Calculated properties

rhombohedral CuPd (space group #166) by r2SCAN+SOC (remark: doubtful: it includes the strain energy of another functional's geometry) → formation energy per atom -0.09 eV atom⁻¹ [lab value: CuPd (Pm-3m): formation enthalpy -25.3 kJ/mol]
Ga4Al2N5P (space group R3), O substituting for N (site 3 of 3), 1 in 10 by PBEsol → substitution energy E_sub -0.83 eV
rhombohedral AsGa7P6 (space group #146), Cd-on-Ga substitution (site 3 of 3), 1/14 substitution by r2SCAN → unit-cell parameter a 10.29 Å, cell parameter along the c axis 9.573 Å, avg. dopant–NN distance (4 neighbors) 2.522 Å, relative change in volume per atom 1.469 %
rhombohedral MgSe5Te2Zn6 (space group #160), Fe-on-Zn substitution (site 2 of 6), 1/18 substitution by r2SCAN → unit-cell parameter a 4.116 Å, cell parameter along the c axis 71.23 Å, avg. dopant–NN distance (4 neighbors) 2.591 Å, relative change in volume per atom -0.023 %
rhombohedral ordered In0.25Al0.75N (space group #160) by HSE06 → mean atomic volume 11.6 Å³/atom
triclinic BBr3Cl2Sc4 (space group #2), Se-on-Br substitution (site 1 of 2), 1/9 substitution by r2SCAN → substitution energy E_sub 0.13 eV
orthorhombic CuLa4Pt3 (space group #25), Al-on-Pt substitution (site 3 of 3), 1/12 substitution by BEEF-vdW → DOS near E_F (about ±0.4 eV) 0.848 states/eV per atom
(010) monoclinic CaP4 surface (space group #14), 7.7-Å-thick slab by vdW-DF3-opt2 → E_vac − E_VBM 4.58 eV
tetragonal Nb14PtV (space group #123), neutral vacant Nb site (site 4 of 5), 32-atom simulation cell, with respect to the elemental phases by r2SCAN+D3(BJ) → formation energy 3.42 eV
(010) orthorhombic Ag5Cu4 surface (space group #42), 17.6-Å-thick slab by HSE06 → calculated band gap E_g 0.00 eV
monoclinic AgCuNiSn (space group #11), neutral vacant Sn site, simulation box of 32 atoms by optPBE-vdW → DOS near E_F (about ±0.4 eV) 0.449 states/eV per atom
stannite Cu2SiTe4Zn, Ag-on-Cu substitution, 1/8 substitution by SOGGA11 (remark: doubtful: it includes the strain energy of another functional's geometry) → substitution energy E_sub 0.31 eV